Calculated properties

Within r2SCAN, RuIr3 (space group Pm-3m) is found to have a volume of 14 Å3/atom.

Within LDA, ZrPd2Si3 (space group I4/mmm) is found to have a calculated energy gap of 0.0 eV.

InAlBi2 (space group Pmn21) was studied in RPA@r2SCAN (remark: doubtful: it includes the strain energy of another functional's geometry), where its total-energy difference E − E(ordered I-42d) equals -2.259 meV/atom.

Within evGW@r2SCAN, 1T-hafnium diselenide (space group P-3m1, trigonal) is found to have a calculated energy gap of 1.6 eV. Experiment gives it a band gap of 1.22 eV (CdI2-type layered hexagonal, single crystal, 300 K, optical absorption).